Calculated properties

When ZnTaNi2 (No. 123) is calculated with PET-OMat-S (machine-learned potential), the average volume per atom is 13.2 Å^3/atom. We ran r2SCAN meta-GGA on NbPt3 (P21/m) (at 10 GPa) and found that its average volume per atom is 15.1 Å^3/atom. Experiment gives NbPt3 (P21/m) at ambient pressure a volume of 15.35 Å³/atom (diffraction). When LaRu12B6 (No. 166) is calculated with r²SCAN+SOC, the average volume per atom is 12.5 Å^3/atom. We ran r2SCAN meta-GGA on Li2CdSiS2Te2 (No. 5) and found that its average volume per atom is 25.1 Å^3/atom.